Simulation summary

formula & space group & system & measured & theory & mean atomic volume [A^3/atom] \\
\hline
γ-TiAl & P4/mmm & -1.5% biaxial strain in the (001) plane & - & r2SCAN & 15.8 \\
zinc-blende BP & F-43m & - & volume 11.77 Å³/atom (diffraction) & PBE+D3 & 11.8 \\
cubic gallium phosphide & - & under 2 GPa pressure & GaP (F-43m) at ambient pressure: volume 20.24 Å³/atom (diffraction) & PET-OMat-S (machine-learned potential) & 20.4 \\
Na2HgO2 & I4/mmm & -1.5% biaxial strain in the (001) plane & unstrained Na2HgO2 (I4/mmm): volume 15.58 Å³/atom (diffraction) & PBE+D3 & 15.5 \\
NaN$_{3}$ (sodium azide) & #166 & - & - & r2SCAN & 14.3 \\
CaNiF$_{3}$ & #221 & - & - & PBE & 13.9 \\
wurtzite CdTe & P63mc & - & CdTe (F-43m): volume 34.01 Å³/atom (diffraction) & PET-OMAD-S (machine-learned potential) & 34.3 \\
LiZnN (lithium zinc nitride) & #216 & under 10 GPa pressure & LiZnN (F-43m) at ambient pressure: volume 9.67 Å³/atom (diffraction) & LDA & 8.7 \\
rock-salt titanium carbide & #225 & biaxially strained by +0.8% in the (110) plane & unstrained TiC (Fm-3m): volume 10.13 Å³/atom (diffraction) & PET-OMAD-S (machine-learned potential) & 10.0 \\
KO$_{3}$Br & #160 & under 1.5 GPa pressure & KO3Br (R3m) at ambient pressure: volume 16.95 Å³/atom (diffraction) & PBEsol & 15.6 \\
galena (lead sulfide) & - & - & volume 25.86 Å³/atom (120 K, diffraction) & PBE & 27.0 \\
ordered BeTe$_{0.5}$Se$_{0.5}$ & #115 & - & - & LDA & 18.9 \\
AgAl$_{3}$ & #221 & - & - & EAM (force field) & 16.7 \\
zircon-type lutetium phosphate & #141 & under 6 GPa pressure & LuPO4 (I41/amd) at ambient pressure: volume 11.40 Å³/atom (diffraction) & PBEsol & 11.1 \\
CaF2 & Fm-3m & at 5 GPa & CaF2 (Fm-3m) at ambient pressure: volume 13.59 Å³/atom (diffraction) & PET-MAD-S 1.6 (machine-learned potential) & 12.8 \\
BeH$_{2}$ (beryllium hydride) & #152 & - & BeH2 (Ibam): volume 8.09 Å³/atom (diffraction) & PET-OMAD-S (machine-learned potential) & 7.3 \\